Computed values

Bi2MgO4 in No. 12, at 6 gigapascals by r2SCAN0+SOC -> calculated lowest direct bandgap 4.298 eV
Bi2TeO6 in Aea2 by DFT-r2SCAN -> calculated lowest direct bandgap 1.980 eV
Zr2TiS2Se4 in P3m1 by r2SCAN+D3(BJ) -> calculated lowest direct bandgap 0.368 eV
NaO (sodium peroxide) in No. 194 by HSE06@PBE -> calculated lowest direct bandgap 3.889 eV
AlN in F-43m, at 3 GPa by evGW0@r2SCAN -> calculated lowest direct bandgap 6.591 eV; vs lab value: AlN (F-43m): smallest direct gap = 5.93 eV (film, spectroscopic ellipsometry)
CaTiF6 (calcium hexafluorotitanate) in No. 225, +2% isotropic strain within the (001) plane by r2SCANh -> calculated lowest direct bandgap 6.422 eV
AgBaLaS3 in No. 63 by WC -> calculated lowest direct bandgap 2.058 eV
K4CdAs2 in R-3m by evGW@r2SCAN -> calculated lowest direct bandgap 1.996 eV
β-cristobalite silica in No. 122, +1.2% isotropic strain within the (100) plane by DD-r2SCANH -> calculated lowest direct bandgap 10.47 eV; vs lab value: unstrained SiO2 (P42/mnm): optical gap = 8.75 eV (single crystal, 290 K, optical absorption threshold)
Ba2OPSbZn2 in No. 8, using the Ba2Zn2PAsO cell parameters by DFT (LDA) -> calculated lowest direct bandgap 0.278 eV
brookite titanium dioxide in No. 61, +1.5% [100] uniaxial strain, lateral dimensions fixed by B3PW91 -> calculated lowest direct bandgap 4.022 eV; vs lab value: unstrained TiO2 (brookite, Pbca): band gap = 3.1 eV
BF2 in No. 14, at 2 gigapascals by HSE06+D3 -> calculated lowest direct bandgap 6.903 eV